Computed values

Calculations on Mg<sub>2</sub>Sc<sub>6</sub>N in No. 225 with MS1 yield a volume of 21.5 Å3/atom.
Calculations on GaN in R3m (+1.6% biaxial strain in the (0001) plane) with r2SCAN meta-GGA yield a calculated minimum direct band gap of 1.996 eV. Measurements on unstrained GaN (wurtzite, P63mc) find a band gap of 3.39 eV (298 K).
Calculations on ordered Sn<sub>0.5</sub>Ge<sub>0.5</sub>O<sub>2</sub> in No. 119 (biaxially strained by -0.8% in the (001) plane) with MACE-MPA-0+D3(BJ) (machine-learned potential) yield a volume of 12.3 Å3/atom.
Calculations on NaLaHgBr6 in P312 (at 1 GPa) with HSE06 hybrid DFT yield a volume of 32.7 Å3/atom.
With DFT (PBEsol), we obtain for GaWCN in No. 156 a compression modulus of 211 GPa.
With r2SCAN meta-GGA, we obtain for MnP-type IrSi a density of states within about 0.4 eV of the Fermi energy of 0.376 states/eV per atom.
Calculations on MoNi2 in Fd-3m (on the lattice of NbNi2) with DFT (PBEsol) yield a calculated band gap E<sub>g</sub> of 0.00 eV.
With PET-OMat-S (machine-learned potential), we obtain for MnPt2 in Immm (remark: not the ground state) a volume of 15.0 Å3/atom.
Calculations on Ni<sub>7</sub>Cu in No. 225 with DFT-LDA (remark: doubtful) yield a density of states within about 0.2 eV of the Fermi energy of 1.441 states/eV per atom.
Calculations on Hf<sub>2</sub>Ir in No. 123 with HSE06 hybrid DFT yield a density of states within about 0.2 eV of the Fermi energy of 0.669 states/eV per atom.
With SCAN, we obtain for CsPbCO3F in P-6m2 a calculated band gap E<sub>g</sub> of 3.86 eV. In the lab, CsPbCO3F (P-6m2) shows an optical gap of 4.15 eV (at an unstated temperature, by UV-visible diffuse reflectance).
Calculations on V<sub>3</sub>Mo in No. 225 with DFT (PBEsol) yield an electron-phonon coupling strength λ of 0.851 and a mean free path of electrons at 300 K of 3.375 nm.
Calculations on CdPtH6 in R-3 with DFT (PBEsol) yield a C33 of 85.68 GPa, a C44 of 10.62 GPa, a polycrystalline Poisson's ratio ν (Hill average) of 0.321, an aggregate compressional wave velocity V<sub>P</sub> of 2.605 km/s, a S-wave velocity of the polycrystalline material of 1.338 km/s and an elastic Debye temperature θ<sub>D</sub> of 214.8 K.
With HSE06 hybrid DFT, we obtain for CV<sub>2</sub> in No. 164 a wavenumber of the lowest-lying optical phonon at the Brillouin zone centre (negative if imaginary) of 207.1 cm⁻¹.
With PET-MAD-S 1.6+D3(BJ) (machine-learned potential), we obtain for Ba<sub>5</sub>V<sub>4</sub>O<sub>15</sub> in No. 164 a compression modulus of 116 GPa.
Calculations on AgGaGeSe<sub>4</sub> in No. 82 with r2SCAN meta-GGA yield a direction-averaged hole mass m<sub>h</sub> (harmonic mean) of 1.186 m_0.